DFT results

As measured, Nb2SnC (P63/mmc) has a = 3.243, c = 13.774 Å (293 K, powder XRD). With HSEsol, we obtain for Nb2SnC MAX phase an a of 3.225 angstrom and a c-axis lattice parameter of 13.623 angstrom.
Calculations on Heusler Ru2MnSi (Fm-3m, No. 225) with HSE06+D3 yield a m_spin(Mn) of 3.62 Bohr magnetons.
Measurements on Ni3Al (Pm-3m) find a Debye temperature of 462 K (from elastic constants, from measured elastic moduli). With r²SCAN0, we obtain for γ′-Ni3Al (Pm-3m, No. 221) a Debye temperature θD of 444 K.
Calculations on kagome metal CsTi3Bi5 with optB86b-vdW, Reuss's bound, as under hydrostatic pressure yield a B0 of 24 GPa.
Calculations on hexagonal YInO3 (P63cm, No. 185) with LDA (remark: of the electrons alone, at long wavelengths) yield a refr. index of 2.11 and a birefringence Δn of 0.0348.
Calculations on Na2 O1 Sb2 Ti2 (I4/mmm, No. 139) with r²SCAN+rVV10, corrected for spin-orbit coupling yield a ΔEf of -1.26 eV atom⁻¹.
In the lab, FeSe2 (Pnnm) shows a Debye temperature of 366 K (calorimetric, low-temperature limit). Calculations on marcasite-type FeSe2 (Pnnm) with revPBE yield a longitudinal velocity of sound of 5.74 km s⁻¹, a vT of 3.56 km s⁻¹ and a Debye temperature θD of 454 K.
In experiments on HfRu (Pm-3m), the formation enthalpy is -183.6 kJ/mol (calorimetry). With BEEF-vdW, we obtain for B2 HfRu (Pm-3m, No. 221) a ΔEf of -0.81 eV atom⁻¹.
With PBE+D3, Reuss's bound, as under hydrostatic pressure, we obtain for alpha-BeH2 (Ibam, No. 72) a B0 of 28 GPa.
Experiment gives Bi (R-3m) a = 4.546, c = 11.862 Å (rhombohedral, 298 K). With B3LYP, we obtain for rhombohedral Bi (R-3m, No. 166) an a of 4.534 angstrom and a c-axis lattice parameter of 14.143 angstrom.
In experiments on YPO4 (I41/amd), the highest zone-centre phonon is 1058 cm⁻¹ (Raman). Calculations on xenotime YPO4 (I41/amd, No. 141) with SCAN (remark: without LO-TO splitting) yield a maximum zone-center phonon frequency (no LO-TO splitting) of 1062 cm-1.
As measured, SmFeO3 (Pnma) has a = 5.595, b = 7.707, c = 5.399 Å (powder XRD, on the paper's own axes). Calculations on orthoferrite SmFeO3 (Pnma) with PBE0 yield an a of 5.617 angstrom, a b-axis length of 7.693 angstrom and a c-axis lattice parameter of 5.373 angstrom.